Calculated properties

Calculations on LiNbO3-type FeScO$_3$ with r2SCAN+U yield a compression modulus of 195 GPa.
With r2SCAN meta-GGA, we obtain for Ru4Rh5 in R-3m a compression modulus of 305 GPa.
With r2SCAN meta-GGA, we obtain for ErHPo in P$\bar{6}$m2, No. 187 a compression modulus of 70 GPa.
With r2SCAN meta-GGA, we obtain for Bi2O3 in P-421c a compression modulus of 35 GPa. As measured, it has a bulk modulus of 38 GPa (powder, synchrotron X-ray diffraction in a diamond anvil cell).
Calculations on ThGeO4 in I41/amd with r2SCAN+rVV10 yield a compression modulus of 173 GPa. As measured, it has a bulk modulus of 166 GPa (powder, high-pressure diffraction).
Calculations on indium telluride chloride (InTeCl) in P2$_1$/c, No. 14 with r2SCAN+rVV10 yield a compression modulus of 18 GPa.
Calculations on the lithium barium magnesium germanide Li$_2$BaMg$_2$Ge$_2$ in R$\bar{3}$m, No. 166 with r2SCAN+rVV10 yield a compression modulus of 41 GPa.
With r2SCAN meta-GGA, we obtain for the barium platinum arsenide BaPt$_4$As$_6$ in C2/c, No. 15 a compression modulus of 124 GPa.
Calculations on intermetallic LaMg$_3$Ir in P2$_1$/m, No. 11 with r2SCAN meta-GGA yield a compression modulus of 52 GPa.
Calculations on intermetallic ScVNi$_2$Sn$_2$ in R3m, No. 160 with r2SCAN meta-GGA yield a compression modulus of 124 GPa.
Calculations on Zr3GaO in Cmcm with r2SCAN meta-GGA yield a compression modulus of 153 GPa.
With r2SCAN+rVV10, we obtain for the lithium magnesium germanide Li$_3$MgGe in Cmcm, No. 63 a compression modulus of 36 GPa.